Calculated properties

According to DFT (PBEsol), Al5BO (C2) has a formation enthalpy of -0.3 eV per atom.
At the DFT (PBE) level, CsI3 (caesium triiodide) (Pnma) shows a formation enthalpy of -1.0 eV per atom. Experimentally, it has a formation enthalpy of -361.9 kJ/mol (298.15 K, National Bureau of Standards evaluation of measurements).
According to DFT (PBEsol), a (001)-oriented surface of FeGa3 (iron trigallide) (P4_2/mnm) (13.0 Å thick) has a net magnetization of 0.1 μ_B/atom.
At the HSE06@PBE level, a (100)-oriented surface of Cs2S3 (dicesium trisulfide) (Cmc2_1) (11.4 Å thick) shows a calculated band gap of 2.5 eV.
At the DFT (PBEsol) level, a (11-20)-oriented surface of Cu3Mg (R-3m) (6.8 Å thick) shows a DOS near E_F (about ±0.2 eV) of 0.340 states/eV per atom.
At the DFT (PBEsol) level, a (001)-oriented surface of cubic platinum dibismuthide (13.4 Å thick) shows a DOS near E_F (about ±0.2 eV) of 0.401 states/eV per atom.
According to DFT (PBE), the (110) surface of AgGaTe2 (I-42d) (6.7 Å film) has an ionization energy of 4.9 eV.
At the DFT (PBE) level, a (11-20)-oriented surface of MoSiC2 (R3m) (6.2 Å thick) shows an average nearest-neighbor distance of 1.885 Å, an extent of the slab's atomic coordinates along the surface normal of 4.855 Å and a shortest interatomic distance of 1.816 Å.